When Mg2SiO4 (Fd-3m) is measured, the volume is 9.36 Å³/atom (diffraction). ringwoodite (Mg2SiO4) was studied in SevenNet-0+D3(BJ) (machine-learned potential), where its average volume per atom equals 9.5 Å³/atom.

Within r2SCAN, Co3TlInO8 (space group Cm) is found to have an average volume per atom of 10.7 Å³/atom.

Hf2CoNiSi4 (space group Pm) was studied in PBEsol, where its average volume per atom equals 13.6 Å³/atom.

TaNb3Ir2Al6 (space group P3m1) was studied in BEEF-vdW, where its average volume per atom equals 15.6 Å³/atom.